Crystal	Symmetry	experiment	Theory	Remark	Highest Γ-point phonon frequency [cm⁻¹]
SrMg2ZnF8	Cmmm	-	r²SCAN	without LO-TO splitting	510
Ca₂(Se₂O₅)(SeO₃)	P-1	-	r²SCAN	without LO-TO splitting	905
NH4GdP4O12	C2/c	-	r²SCAN	without LO-TO splitting	3372
K₃GdAs₂S₈	C2/c	-	r²SCAN+rVV10	without LO-TO splitting	456
antimony(III) telluride (Sb₂Te₃)	P-3m1	Sb2Te3 (rhombohedral, R-3m): highest zone-centre phonon = 165 cm⁻¹ (Raman spectroscopy)	r²SCAN+rVV10	without LO-TO splitting	174
NaBaP3O9	P212121	-	r²SCAN	without LO-TO splitting	1292
(O₂)BiF₆	P-1	-	r²SCAN+rVV10	without LO-TO splitting	1820
horváthite-(Y) (NaY(CO₃)F₂)	-	-	r²SCAN	without LO-TO splitting	1561
La6PtO12	R-3	-	r²SCAN	without LO-TO splitting	612
Mg₂Mn₃CrS₈	C2/m	-	r²SCAN	without LO-TO splitting	378
Y₄Ga₂O₉	P2₁/c	-	r²SCAN	without LO-TO splitting	807
SrPtF6	P-31c	-	r²SCAN	without LO-TO splitting	633
Sr6SeS5	C2/m	-	r²SCAN+rVV10	without LO-TO splitting	244
BaSiSe3	C2/m	-	r²SCAN+rVV10	without LO-TO splitting	472
Ti₂VO₃(PO₄)	P1	-	r²SCAN+U	without LO-TO splitting	1093
CaCr₂F₁₂	P-1	-	r²SCAN+U+rVV10	without LO-TO splitting	769
Ca₂CrTaO₆	C2/m	-	r²SCAN+U	without LO-TO splitting	847
Ti2GeO6	P42/mnm	-	r²SCAN	has imaginary modes; without LO-TO splitting	817
rock-salt sodium bromide	-	NaBr (Fm-3m): highest zone-centre phonon = 135 cm⁻¹ (film, far-infrared transmission)	r²SCAN+rVV10	without LO-TO splitting	149
CaMn2Sb2	P-3m1	-	r²SCAN+rVV10	without LO-TO splitting	211
BaAuF6	P-1	-	r²SCAN	without LO-TO splitting	573
Sn₆SiO₈	F-43m	-	r²SCAN	has imaginary modes; without LO-TO splitting	832
Nb(S₂)(P₂S₆)	Cmce	-	r²SCAN+rVV10	without LO-TO splitting	638
sodium iron arsenide (NaFeAs)	P4/nmm	highest zone-centre phonon = 281 cm⁻¹ (single crystal, polarised Raman scattering)	r²SCAN	without LO-TO splitting	258
BaBiO(BO3)	C2/m	-	r²SCAN	without LO-TO splitting	1285
Mg₂NiNb₂O₈	C2/c	-	r²SCAN+U	without LO-TO splitting	860
YOF	Pnma	-	r²SCAN	without LO-TO splitting	556
uranyl hydroxide (UO₂(OH)₂)	Cmce	-	r²SCAN+rVV10	without LO-TO splitting	3461
CoC₄N₂H₄Cl₂	Cmmm	-	r²SCAN+rVV10	has imaginary modes; without LO-TO splitting	3242
Sr₃Fe₂O₅	Immm	-	r²SCAN+U	without LO-TO splitting	567
AgGaO(SO₄)	C2/c	-	r²SCAN	has imaginary modes; without LO-TO splitting	1102
BaY2CuO5	Pnma	-	r²SCAN	without LO-TO splitting	603